Task: estimate the r2SCAN meta-GGA result for NbWMo₄ [Cmm2].
Answer: unit-cell edge length a 3.171 Å, unit-cell edge length b 4.496 Å, lattice constant c 13.49 Å, ρ 11.41 g/cm³, average nearest-neighbor distance ⟨d_NN⟩ 2.722 Å and closest atom–atom distance 2.708 Å

Q: What does r2SCAN meta-GGA give for Cd at the Zn position (14-fold site) in LaPd₄Zn₈ [C2/m] (1 in 16)?
A: The unit-cell edge length a is 10.35 Å, the unit-cell edge length b is 8.861 Å, the lattice constant c is 5.435 Å, the mean dopant–neighbour distance over the 14 closest atoms is 2.990 Å and the relative change in volume per atom is 1.292 %.

Q: What does DFT (PBEsol) give for InSb-IV [Cmcm]?
A: The unit-cell edge length a is 6.031 Å, the unit-cell edge length b is 6.145 Å and the lattice constant c is 17.64 Å.

Task: estimate the r2SCAN meta-GGA result for ordered Mg₂In₂.₅Ga₀.₅ [P1̄].
Answer: unit-cell edge length a 5.387 Å, unit-cell edge length b 6.375 Å and lattice constant c 7.132 Å

Task: estimate the r2SCAN meta-GGA result for S at the P position (next to 1 Ga and 3 In) in In₅Ga₂P₂As₅ [Cm] (1 in 6).
Answer: unit-cell edge length a 7.287 Å, unit-cell edge length b 4.201 Å, lattice constant c 24.12 Å, mean dopant–neighbour distance over the 4 closest atoms 2.606 Å and relative change in volume per atom 0.657 %

Task: estimate the r2SCAN meta-GGA result for F substituting for O (3-fold site) in Rb2H2SeO2Cl4 [Cmc21] (1 in 8).
Answer: unit-cell edge length a 10.39 Å, unit-cell edge length b 9.911 Å, lattice constant c 9.356 Å, d_avg (doped site to nearest atom) 2.318 Å and relative change in volume per atom 0.059 %

Q: What does r2SCAN meta-GGA give for Rb₂CoNi₂S₄ [Fmmm]?
A: The unit-cell edge length a is 5.856 Å, the unit-cell edge length b is 9.856 Å and the lattice constant c is 13.95 Å.

Q: What does rev-vdW-DF2 give for Se at the As position (site 1 of 5) in As₅Te₇I [P1] (1 in 10)?
A: The unit-cell edge length a is 4.107 Å, the unit-cell edge length b is 7.370 Å, the lattice constant c is 13.72 Å, the mean dopant–neighbour distance over the 3 closest atoms is 2.763 Å and the relative change in volume per atom is 0.473 %.

Q: What does r2SCAN meta-GGA give for TiWMo₂Co₁₂ [P6̄m2]?
A: The unit-cell edge length a is 5.047 Å and the lattice constant c is 8.094 Å.

Q: What does r2SCAN meta-GGA give for Zr₃Pd₄Sb₄ [P1]?
A: The unit-cell edge length a is 4.194 Å, the unit-cell edge length b is 6.902 Å and the lattice constant c is 7.987 Å.

Q: What does r2SCAN meta-GGA give for K₄ZnBi₂ [C222₁]?
A: The unit-cell edge length a is 6.281 Å, the unit-cell edge length b is 10.56 Å and the lattice constant c is 17.33 Å.
In experiments on it, a = 6.176, b = 10.596, c = 17.466 Å (293 K, diffraction, on the paper's own axes).

Q: What does HSE06 hybrid DFT give for Pd at the Hf position in cotunnite HfO₂ [Pnma] (1 in 8)?
A: The unit-cell edge length a is 5.652 Å, the unit-cell edge length b is 3.305 Å, the lattice constant c is 6.423 Å, the mean dopant–neighbour distance over the 9 closest atoms is 2.336 Å and the relative change in volume per atom is 0.972 %.